Cd2AsCl2 (P21/c): calculated and measured properties

Volume: calculated: r²SCAN+rVV10 25.47 Å³/atom; PBE 27.48 Å³/atom; r2SCAN 26.11 Å³/atom | experiment: 25.63 Å³/atom (diffraction)